Formula & Space group & Case & Functional & Remark & Result & experiment \\
\hline
monoclinic Lu2O3 & - & (100) face, 11.2 Å film & r2SCAN meta-GGA & - & specific surface energy 1.4 J m⁻² & - \\
wurtzite ZnTe & P63mc & - & MACE-MPA-0+D3(BJ) (machine-learned potential) & - & average volume per atom 29 A^3/atom & volume 27.59 Å³/atom (diffraction) \\
Ru3CuAl2 & P-3m1 & - & WC & - & average DOS within approximately ±0.2 eV of the Fermi level 1.085 states/eV per atom & - \\
WIr3 & Pmmn & (100) surface, 8.7 Å film & r2SCAN meta-GGA & - & workfunction 5.4 eV & - \\
ordered K0.5Na0.5GeAs & - & (11-20) film, about 8 Å thick, with Ag for the outermost Na & DFT (PBEsol) & - & average nearest-neighbor distance 2.628 Å; geometric thickness (center to center of the outermost atoms) 6.398 Å; d_NN between a substituted site and the rest of the film 2.451 Å & - \\
HgGeSe & P3m1 & (11-20) face, 7.9 Å film & r2SCAN meta-GGA & - & valence band maximum below the vacuum level 4.8 eV & - \\
Fr2Se & Fm-3m & - & GAM & - & elastic tensor component C44 2.02 GPa; VRH Poisson's ratio 0.365; polycrystalline longitudinal sound velocity 1.740 km/s; v_t (polycrystal) 0.802 km/s; θ_D from elastic constants 69.62 K & - \\
Sr3ZrAl2O9 & P-3m1 & Sn substitutional on Al, 1 in 4 & HSE06 hybrid DFT & - & average DOS within approximately ±0.4 eV of the Fermi level 0.381 states/eV per atom & - \\
RbAuHgS2 & P-1 & As substituting for S, 1 in 12 & DFT (PBEsol) & doubtful: the moment doesn't fit the electron count, so bands are partly filled on this k-mesh & total spin magnetic moment of the cell 0.778 Bohr magnetons; largest atomic spin magnetic moment 0.155 Bohr magnetons & - \\
ordered In0.4Al0.6P & C2 & Cd substitutional on In, 1 in 6 & r2SCAN meta-GGA & - & substitutional energy 1.4 eV & - \\
CuIn6Sb2 & P-62m & (10-10) surface, 6.8 Å film & DFT-LDA & doubtful: it includes the strain energy of another functional's geometry & specific surface energy 0.5 J m⁻² & - \\
BaCo2Ga5 & Immm & (100) face, 8.1 Å film & DFT (PBEsol) & - & theoretical VBM–CBM gap 0.0 eV & - \\